Computed values

crystal	space group	case	theory	result	measured
LaMnGe	Pmmn	spins parallel	PBEsol	mean density of states in a window of roughly ±0.4 eV centred on E_F 0.913 states/eV per atom; spin polarization near the Fermi level -43.46 %; highest spin magnetic moment among all atomic sites 1.938 Bohr magnetons	LaMnGe (P4/nmm): ordered moment = 2.41 μB (for Mn, 280 K, neutron powder diffraction)
CoPt6Sn	P4/mmm	-	PBEsol	mean density of states in a window of roughly ±0.2 eV centred on E_F 1.127 states/eV per atom; spin polarization near the Fermi level -36.06 %; Hill-averaged shear modulus G_H 75.68 GPa; Hill Young's modulus E_H 205.8 GPa; elastic constant C11 331.0 GPa; elastic constant C12 206.8 GPa	-
ZnLa₅S₈	I4̄	-	PET-OMat-S (machine-learned potential)	minimum optical phonon frequency ω_min at the Γ point (imaginary modes negative) -43.72 1/cm	-
CrMoC₂	P6̄m2	-	LDA	mean atomic volume 9.1 Å^3/atom	-